Simulation summary

Compound & Space group & Case & Method & Remark & Result & observed \\
\hline
rutile HfO$_{2}$ (001) & P4$_{2}$/mnm & 6.4 Å thin film & WC & - & calculated lowest direct bandgap 4.270 eV & bulk HfO2 (phase not stated): smallest direct gap 5.9 eV \\
fcc Pd & - & neutral vacancy, 27-atom supercell, elemental reference states & SevenNet-0 (machine-learned potential) & - & formation energy 0.95 eV & Pd (Fm-3m): vacancy formation energy 1.85 eV (by positron annihilation) \\
ScAl$_{5}$N$_{6}$ & R3 & neutral vacancy on the N sublattice (site 1 of 4), 24-atom host supercell & r2SCAN & - & avg. 1NN radial relaxation around the defect (+ outward, − inward) -0.026 Å; maximum displacement of a host atom from its unrelaxed position 0.090 Å & - \\
TaNbCN & Pmm2 & neutral H interstitial, 32-atom supercell, elemental reference states & r2SCAN+SOC & doubtful: it includes the strain energy of another functional's geometry & formation energy -0.15 eV & - \\
CaTe$_{2}$ & Pa-3 & - & r2SCAN & - & harmonic average of the effective mass of holes over crystal directions 0.964 m0 & - \\
Ga$_{3}$PSb$_{2}$ & P3m1 & neutral Ga self-interstitial, 24-atom supercell, elemental reference states & PBE & doubtful: it includes the strain energy of another functional's geometry & formation energy 1.95 eV & - \\
TiS2 & P-3m1 & sheet, 1 layer & PBE+D3(BJ) & - & mean nearest-neighbor separation 2.417 Å; thickness excluding van der Waals radii 2.872 Å; a 3.368 Å & - \\
Zr$_{2}$O$_{2}$TeS & P2$_{1}$ & - & LDA & - & harmonic average of the effective mass of holes over crystal directions 0.581 m0; energy relative to the composition-weighted average of ZrOS and ZrOTe in their P213 forms 30.42 meV/atom & - \\
BiSbTe$_{3}$ & C2/m & freestanding sheet, thickness 1 layer & PBE+D3(BJ) & - & mean nearest-neighbor separation 3.024 Å; thickness excluding van der Waals radii 7.510 Å; a 4.287 Å; b lattice parameter 7.436 Å & - \\
In2Ga2SSe3 & P3m1 & Co substituting for In (next to 1 Ga and 3 Se), 1 in 8 & PBE+D3(BJ) & - & net spin magnetic moment per cell 2 μB; maximum local spin moment 1.698 μB & - \\
rutile-type SiO$_{2}$ (110) & - & 6.0 Å thin film & PBE+D3 & - & valence band maximum below the vacuum level 8.14 eV & SiO2 (amorphous): ionisation energy 9.4 eV \\
MgO & F-43m & (110) surface, 11.2 Å film & HSE06@PBE & - & calculated energy band gap 4.60 eV & bulk MgO (magnesia, Fm-3m): band gap 7.8 eV \\
CdZn$_{3}$O$_{4}$ & Cm & - & PBEsol & - & lowest q = 0 optical phonon frequency ν$_{opt}$ (minus sign if imaginary) 57.66 1/cm & - \\
NbMoN$_{2}$ & P-6m2 & - & r2SCAN & - & a 2.939 Å; lattice parameter c 5.529 Å & - \\
W$_{2}$SeS$_{3}$ & Cm & - & PET-OMat-S+D3(BJ) (machine-learned potential) & - & ω$_{max}$(Γ) of the simulation cell 421.0 1/cm; energy relative to the composition-weighted average of WS$_{2}$ and WSe$_{2}$ in their R3m forms -0.292 meV/atom & - \\
CuIr & P4/mmm & - & PBEsol & - & product of resistivity and electron mean free path along the c direction 5.387 10⁻¹⁶ Ω m²; enthalpy of mixing ΔH$_{mix}$ with respect to pure Fm-3m iridium and Fm-3m copper 283.3 meV/atom & - \\